Simulation summary

compound & symmetry & experiment & method & highest magnetic moment on any atom [μB] & magnetization [T] & modulus of the electron spin polarization P(E$_F$) [%] \\
\hline
hexagonal GdNi$_3$ & P6$_3$/mmc & GdNi3 (R-3m): saturation moment per atom 1.655 μB (polycrystal, 2 K, SQUID hysteresis loops) & r²SCAN & 7.14 & 1.33 & 42 \\